Crystal  Space group  experimental value  Functional  Formation energy [eV per atom]
Rb4Ag2Ti3F20  I-4m2  -  r2SCAN+U  -3.01
Cr1 Mg2 O4  Fd-3m  -  r2SCAN+U  -2.58
ordered PtSn0.5Si0.5  Pmmn  -  r²SCAN  -0.62
Au2 Cl4 Pb1  P4/mmm  -  HSE  -0.66
B2 ScZn  Pm-3m  formation enthalpy = -83 kJ/mol (298 K, high-temperature direct synthesis calorimetry)  r²SCAN  -0.41
Eu1 K2 Nb1 O4 S1  P4/nmm  -  r²SCAN  -2.50
Cl6 Cr1 Mg1 Rb2  P4/mmm  -  r2SCAN+U+rVV10  -1.99
CsPaO3  Fd-3m  -  r²SCAN  -3.30
Li4Mg2AlSi  P-4m2  -  HSE  -0.18
Cu2 S4 Sn1 Tl2  C222  -  HSEsol  -0.32
Cr1 F3 Fe2 O3  P-1  -  r2SCAN+U  -2.23
CsCr5Te2S6  C2/m  -  r²SCAN  -0.99